According to GGA-PBEsol, Pb₃ZrTi₂O₉ (space group Pmm2, no. 25) (biaxial ε∥ = +1%, (100) plane) (remark: doubtful) has a directionally averaged hole effective mass (harmonic mean) of 0.516 mₑ.
In experiments on unstrained CaTiO3 (Pnma), the band gap is 3.4 eV. According to r2SCAN0, orthorhombic CaTiO₃ (space group Pnma, no. 62) (uniaxial strain ε = -0.5% along [001]) has a theoretical bandgap of 5.0 eV.
As measured, AgSbS2 (phase not stated) has a formation enthalpy of -103 kJ/mol (298 K, EMF). According to PET-OMat-S (machine-learned potential), AgSbS2 (space group Pmmm) has an enthalpy of formation of 0.0 eV/atom.
At the GGA-PBE level, Ni4SiGe3 (space group Pm) shows a volume per atom of 13 Å³/atom.
According to GGA-PBEsol, Y6ScInN8 (space group R-3m) (-3% biaxial strain in the (10-10) plane) has an out-of-plane strain normal to (101̄0) of 1.783 %.
According to GGA-PBEsol, TaZr2NbO8 (space group P-4m2) has a density of 7.573 g/cm³, an average nearest-neighbor distance ⟨dNN⟩ of 2.061 Å, a cell length a of 3.561 Å, a c-axis length of 10.10 Å and a mean bond length between the Ta site and its 4 nearest neighbours of 2.040 Å.
At the GGA-PBE level, HfGeO₄ (space group P4̄2₁m, no. 113) shows a me* of 0.40 mₑ.
According to GGA-PBEsol, Fe₃Ni₃O₈ (space group Imm2, no. 44) (remark: doubtful) has a maximum first-shell bond length around oxygen of 1.989 Å.
According to GGA-PBE, TiCo₂Hg (space group Fm3̄m, no. 225) (in the unit cell of TiCo₂Sn) has a maximum local spin moment of 0.000 μ_B, a Hill-averaged Poisson ratio of 0.369, a polycrystalline P-wave velocity of 4.516 km/s, a transverse acoustic velocity vT in polycrystalline form of 2.056 km/s and a Debye temperature from elastic wave velocities of 285.5 K.
At the PET-MAD-S 1.6 (machine-learned potential) level, CdZn4S5 (space group R3m) shows a single-crystal elastic constant C44 of 22.76 GPa.
According to PW91, HFeS₂ (space group Cmcm, no. 63) (remark: doubtful) has a D(E) averaged from about 0.4 eV below to about 0.4 eV above EF of 0.658 states/eV per atom.
At the GFN1-xTB (tight binding) level, W₂MoTaS₈ (space group P3m1, no. 156) shows a D(E) averaged from about 0.4 eV below to about 0.4 eV above EF of 0.237 states/eV per atom.
According to HSE06@PBE, Mg3Bi2S2Cl8 (space group C2/m) has a theoretical minimum vertical band gap of 3.054 eV.
According to rev-vdW-DF2, Ge₂VSbTe₅ (space group P3m1, no. 156) (biaxial ε∥ = -0.75%, (0001) plane) has a volume per atom of 28 Å³/atom.
Measurements on SiC (3-layer polytype, F-43m) find a highest zone-centre phonon of 795 cm⁻¹ (Raman). According to EDIP (force field), 2H-SiC (space group P6₃mc, no. 186) (remark: without LO-TO splitting) has a highest-frequency Γ mode without LO–TO splitting of 1093 1/cm.
At the r²SCAN level, TiSn₃S₈ (space group R3̄m, no. 166) (uniaxial strain ε = +3% along [112̄0]) shows a theoretical minimum vertical band gap of 0.723 eV.
At the HSE06@PBE level, ordered In₀.₁₂₅Ga₀.₇₅Al₀.₁₂₅N (space group Pm, no. 6) shows a theoretical bandgap of 2.7 eV.
At the PET-MAD-S 1.6 (machine-learned potential) level, YSc₄N₅ (space group I4/m, no. 87) (biaxially strained by +2% in the (110) plane, cell otherwise fixed) (remark: without LO-TO splitting) shows a highest-frequency Γ mode without LO–TO splitting of 551 1/cm.
At the GGA-PBEsol level, La₂Lu₂N₃F₃ (space group Pm, no. 6) (biaxial ε∥ = -2%, (001) plane) shows a directionally averaged hole effective mass (harmonic mean) of 1.105 mₑ, an energy relative to the unstrained structure of 7.038 meV/atom and an average in-plane stress (tensile positive) of -3.475 GPa.
At the GGA-PBE level, ordered Hf₀.₂₅Zr₀.₅Ti₀.₂₅N (space group Imm2, no. 44) shows a maximum first-shell bond length around titanium of 2.225 Å.
At the HSE06 level, ordered Ti₀.₅Hf₀.₅SSe (space group P3m1, no. 156) (remark: doubtful: the step to a band edge, which was taken from another method's bands, may not hold here) shows a theoretical minimum vertical band gap of 0.815 eV.
At the r²SCAN level, ordered AgGaSe₀.₅S₁.₅ (space group P1, no. 1) (biaxial ε∥ = +2.4%, (001) plane) shows a volume per atom of 23 Å³/atom.
At the HSE06@PBE level, CdHgPBr (space group Pmm2, no. 25) (uniaxial strain ε = +0.5% along [010]) shows a theoretical minimum vertical band gap of 1.878 eV.
In the lab, ZnO (P63mc) shows a volume of 11.80 Å³/atom (diffraction). According to BLYP, wurtzite ZnO (space group P63mc) has a volume per atom of 13 Å³/atom.